Q: What does DFT-LDA give for SrAg2AlSb [I4mm]?
A: The cell parameter a is 4.433 angstrom, the lattice parameter c is 11.28 angstrom, the crystallographic density D_x is 6.776 g/cm^3, the average distance from each atom to its closest neighbor is 2.744 angstrom and the min. internuclear distance is 2.566 angstrom.

Task: estimate the GGA-PBEsol result for O substituting for N in Zr2CN [P4/mmm] (1 in 8).
Answer: cell parameter a 3.263 angstrom, lattice parameter c 4.605 angstrom, average bond length at the dopant site (6 nearest neighbors) 2.369 angstrom and volumetric strain based on volume per atom 0.053 %

Q: What does GGA-PBEsol give for the point defect S(N) in molybdenum mononitride (MoN) [P6_3/mmc] (1 in 16)?
A: The cell parameter a is 2.859 angstrom, the lattice parameter c is 11.39 angstrom, the average bond length at the dopant site (6 nearest neighbors) is 2.294 angstrom and the volumetric strain based on volume per atom is 2.799 %.

Q: What does GGA-PBEsol give for GeSiC2 [P3m1]?
A: The cell parameter a is 3.147 angstrom and the lattice parameter c is 5.179 angstrom.

Q: What does GGA-PBEsol give for a (110) thin film of thorium orthosilicate (ThSiO4) (about 13 Å thick)?
A: The cell parameter a is 6.302 angstrom, the b-axis length is 10.08 angstrom, the average distance from each atom to its closest neighbor is 1.758 angstrom and the out-of-plane distance between the outermost atoms is 11.90 angstrom.

Task: estimate the GGA-PBEsol result for CuSc [Cmcm].
Answer: cell parameter a 3.234 angstrom, b-axis length 9.876 angstrom, lattice parameter c 4.280 angstrom, crystallographic density D_x 5.272 g/cm^3, average distance from each atom to its closest neighbor 2.651 angstrom and min. internuclear distance 2.607 angstrom

Task: estimate the GGA-PBE result for PbCdSTe [Cm].
Answer: cell parameter a 7.404 angstrom, b-axis length 4.272 angstrom, lattice parameter c 7.424 angstrom, crystallographic density D_x 7.189 g/cm^3, average distance from each atom to its closest neighbor 2.932 angstrom and average nearest-neighbor distance around S (CN = 6) 2.929 angstrom

Experiment gives Mg2B2O5 (P-1) a = 6.187, b = 9.219, c = 3.119 Å (X-ray diffraction, on the paper's own axes).
Q: What does GGA-PBE give for triclinic magnesium pyroborate?
A: The cell parameter a is 3.155 angstrom, the b-axis length is 6.213 angstrom and the lattice parameter c is 9.300 angstrom.

Q: What does GGA-PBEsol give for La2PbS4 [I-42d]?
A: The cell parameter a is 8.685 angstrom and the lattice parameter c is 8.643 angstrom.

Task: estimate the GGA-PBEsol result for a (110) thin film of barium telluride (BaTe) (about 10 Å thick).
Answer: cell parameter a 4.917 angstrom, b-axis length 6.953 angstrom, average distance from each atom to its closest neighbor 3.353 angstrom and out-of-plane distance between the outermost atoms 7.330 angstrom

Q: What does PBE+D3(BJ) give for MoWSe4 [C2/m]?
A: The cell parameter a is 26.14 angstrom, the b-axis length is 3.279 angstrom, the lattice parameter c is 5.680 angstrom, the crystallographic density D_x is 8.327 g/cm^3, the average distance from each atom to its closest neighbor is 2.529 angstrom and the interaxial angle β in the conventional cell is 102.5 °.

Q: What does r²SCAN give for Hg2Zn3S5 [Cm]?
A: The cell parameter a is 6.808 angstrom, the b-axis length is 3.931 angstrom and the lattice parameter c is 16.58 angstrom.